PBE run on ordered Sb2Se0.5Te2.5 (space group Cm) finished: a-axis length = 21.17 Å, lattice parameter b = 4.287 Å, length of lattice vector c = 7.426 Å, ρ = 5.975 g cm⁻³, ⟨d_NN⟩ = 2.981 Å, conventional unit cell angle β = 96.87 degrees
PBEsol run on ordered Cd0.5Zn0.5O (space group P3m1) finished: a-axis length = 3.371 Å, length of lattice vector c = 16.86 Å
rev-vdW-DF2 run on WMo3Se4Te4 (space group P-6m2), substitutional Bi impurity at the Se site (site 2 of 2), 8.33% Bi substitution finished: a-axis length = 3.437 Å, length of lattice vector c = 26.95 Å, average distance from the dopant site to its 3 nearest neighbors = 2.847 Å, volumetric strain based on volume per atom = 0.609 %
PBE run on ilmenite-type LiNbO3 (space group R-3), Na substituting for Li, 1 in 8 finished: a-axis length = 5.267 Å, length of lattice vector c = 14.62 Å, average distance from the dopant site to its 6 nearest neighbors = 2.334 Å, volumetric strain based on volume per atom = 2.212 %
PBEsol run on Ti2TaNbRu4 (space group P4/mmm), substitutional Bi impurity at the Ta site, 1/4 substitution finished: a-axis length = 4.393 Å, length of lattice vector c = 6.208 Å, average distance from the dopant site to its 8 nearest neighbors = 2.730 Å, volumetric strain based on volume per atom = 1.021 %
r²SCAN+D3(BJ) run on tetragonal BiOI (space group P4/nmm) finished: a-axis length = 3.994 Å, length of lattice vector c = 9.249 Å, ρ = 7.919 g cm⁻³, ⟨d_NN⟩ = 2.685 Å, mean layer spacing = 9.249 Å [experiment: a = 3.985, c = 9.129 Å (PbFCl type), density 7.922 g/cm³ (tetragonal, 298 K)]
PBE run on BaHfCCl (space group R3m) finished: a-axis length = 3.573 Å, length of lattice vector c = 22.76 Å
PBE run on ZrNiAl (space group P-62m) finished: a-axis length = 6.881 Å, length of lattice vector c = 3.529 Å, ρ = 6.090 g cm⁻³, ⟨d_NN⟩ = 2.587 Å, minimum interatomic distance = 2.458 Å [experiment: a = 6.915 Å (X-ray diffraction)]
PBE run on AgAlSSe (space group R3m), Sb substituting for Se, under +3% of biaxial strain in the (0001) plane (on the ordered crystal's own axes), 1 in 7 finished: a-axis length = 4.208 Å, length of lattice vector c = 19.82 Å, average distance from the dopant site to its 4 nearest neighbors = 2.717 Å, volumetric strain based on volume per atom = 1.329 %
PBEsol run on cadmium selenite (space group Pnma), substitutional Sb impurity at the Se site, 12.5% Sb substitution finished: a-axis length = 6.249 Å, lattice parameter b = 8.092 Å, length of lattice vector c = 5.368 Å, average distance from the dopant site to its 3 nearest neighbors = 1.942 Å, volumetric strain based on volume per atom = 0.450 %
PBE+D3(BJ) run on W2MoS3Se3 (space group Cm) finished: a-axis length = 16.72 Å, lattice parameter b = 3.219 Å, length of lattice vector c = 6.508 Å, ρ = 7.872 g cm⁻³, ⟨d_NN⟩ = 2.447 Å, conventional unit cell angle β = 106.4 degrees
r2SCAN run on NbSiC2 (space group P3m1), substitutional N impurity at the C site (site 5 of 6), 1/18 substitution finished: a-axis length = 3.198 Å, length of lattice vector c = 16.46 Å, average distance from the dopant site to its 4 nearest neighbors = 1.969 Å, volumetric strain based on volume per atom = -0.507 %
PBE run on Mg3Au (space group P6_3/mmc), substitutional Ga impurity at the Au site, 1/8 substitution finished: a-axis length = 4.714 Å, length of lattice vector c = 8.527 Å, average distance from the dopant site to its 11 nearest neighbors = 2.976 Å, volumetric strain based on volume per atom = 0.312 %
PBE+D3(BJ) run on ordered WS0.5Se1.5 (space group P3m1), substitutional Br impurity at the S site, 1/4 substitution finished: a-axis length = 3.251 Å, length of lattice vector c = 12.71 Å, average distance from the dopant site to its 3 nearest neighbors = 2.630 Å, volumetric strain based on volume per atom = 0.916 %
PBE run on Al2GeSiO7 (space group Cm) finished: a-axis length = 6.431 Å, lattice parameter b = 7.890 Å, length of lattice vector c = 4.969 Å, ρ = 3.734 g cm⁻³, ⟨d_NN⟩ = 1.714 Å, Ge–neighbour distance averaged over the 4 closest atoms = 1.809 Å
PBEsol run on CsCl-type CoFe finished: a-axis length = 2.810 Å, ρ = 8.594 g cm⁻³, ⟨d_NN⟩ = 2.433 Å, minimum interatomic distance = 2.433 Å [experiment: a = 2.856 Å, density 8.23 g/cm³ (wairauite, calculated from X-ray cell)]